Calculated properties

| compound | space group | system | method | V/N [Å³ per atom] | experimental value |
|---|---|---|---|---|---|
| ZnMgS2 | No. 122 | - | GGA-PBEsol | 21 | - |
| Zr2SSe2Te | No. 8 | -1.5% axial strain in the [010] direction | rVV10 | 27 | - |
| InBiS3 | No. 11 | +1.6% (010) biaxial strain | PET-OMat-S (machine-learned potential) | 27 | - |
| tetragonal germanium monoarsenide | - | - | HISS | 20 | - |
| V (vanadium metal) | No. 229 | -1.5% axial strain in the [111] direction | MEAM (force field) | 14 | unstrained V (Im-3m): volume 13.86 Å³/atom (diffraction) |
| ZnFe2MnN | No. 123 | +1% (110) biaxial strain | GGA-PBEsol | 10 | - |
| Na8SeO3 | Pm-3m | - | GGA-PBEsol | 17 | - |
| Ag3Pt | No. 221 | at 8 gigapascals | vdW-DF2 | 18 | - |
| Mg2Na2Si2O7 | No. 162 | - | B1WC | 11 | - |
| Hf6TeSe3 | No. 38 | +1.5% (001) biaxial strain | r2SCAN+D3(BJ) | 22 | - |
| Mg4TeSe3 | Pm-3m | +2% biaxial strain in the (111) plane | HSE | 23 | - |
| Au2Rb2SeTe | No. 38 | - | HSE | 38 | - |